| formula | symmetry | system | method | remark | result | experiment |
|---|---|---|---|---|---|---|
| Cs2GeCl6 (111) surface | Fm-3m, No. 225 | 5.7 Å film | PBE | - | ionisation energy 6.52 eV | - |
| B2AsSb | P3m1, No. 156 | - | PBEsol | - | computed bandgap energy 0.53 eV | - |
| intermetallic Mo3Ir | P4_2/mmc, No. 131 | tantalum incorporated on the molybdenum sublattice (Ta(Mo)) (site 2 of 2), under -1.2% of biaxial strain in the (001) plane, 1 in 24 | PBEsol | - | average DOS within approximately ±0.4 eV of the Fermi level 1.033 states/eV per atom | - |
| ZrS2 (zirconium sulfide) | P-3m1, No. 164 | atomically thin sheet, 5 layers | HSE06@PBE | - | electron affinity 4.97 eV | - |
| InGaS2 (indium gallium sulfide) | P6_3mc, No. 186 | atomically thin sheet, 3 layers | RPBE+D3 | doubtful | ionisation energy 6.24 eV | - |
| chalcopyrite AgInSe2 | I-42d | (110) surface, 8.6 Å film | PBE | - | ionisation energy 5.65 eV | - |
| NiAl2O4 | Fddd | neutral Ni vacancy, 28-atom cell | PBEsol | - | average outward displacement of the defect's nearest neighbors 0.059 angstrom; maximum host-atom displacement Δr_max 0.076 angstrom | - |
| delta-Ni2Si | - | - | SevenNet-0 (machine-learned potential) | - | formation energy -0.56 eV/atom | formation enthalpy = -141 kJ/mol, or -0.486 eV/atom (thermochemical value of Oelsen and Samson-Himmelstjerna) |
| LiMoC2 | R-3m | (11-20) surface, 7.7 Å film | r2SCAN | - | electron work function 4.80 eV | - |
| ScCu2InO4 (scandium copper indium oxide) | P-3m1, No. 164 | neutral missing indium atom (v(In)), under -1% of biaxial strain in the (0001) plane, 32-atom cell, from the pure elements | r2SCAN | doubtful: it includes the strain energy of another functional's geometry | formation energy E_f 6.37 eV | - |
| HfZrN2 (hafnium zirconium nitride) | P4/mmm, No. 123 | (110) facet, 4.6 Å film | PBE | - | surface energy 1.46 J/m2 | - |
| HfZr2CN2 | P3m1, No. 156 | neutral missing hafnium atom (v(Hf)), 24-atom cell | PBE | - | average outward displacement of the defect's nearest neighbors 0.110 angstrom; maximum host-atom displacement Δr_max 0.141 angstrom | - |
| TiS3 (titanium sulfide) | P2_1/m, No. 11 | atomically thin sheet, 1 layer | PBE+D3(BJ) | - | cleavage energy 0.46 J/m2 | - |
| In6Ga6P9Sb2As | Pm | - | PBE+D3(BJ) | doubtful: it includes the strain energy of another functional's geometry | formation energy -0.22 eV/atom | - |
| Hf2Zr2C3N | R-3m, No. 166 | bismuth incorporated on the hafnium sublattice (Bi(Hf)), 1 in 8 | TPSS | doubtful: it includes the strain energy of another functional's geometry | substitution energy 6.75 eV | - |
| NaAgN2O4 | Cm, No. 8 | - | PBE | - | static dielectric constant κ 6.2 | NaAgN2O4 (phase not stated): static permittivity = 4.5 (298 K, at 9.4 GHz) |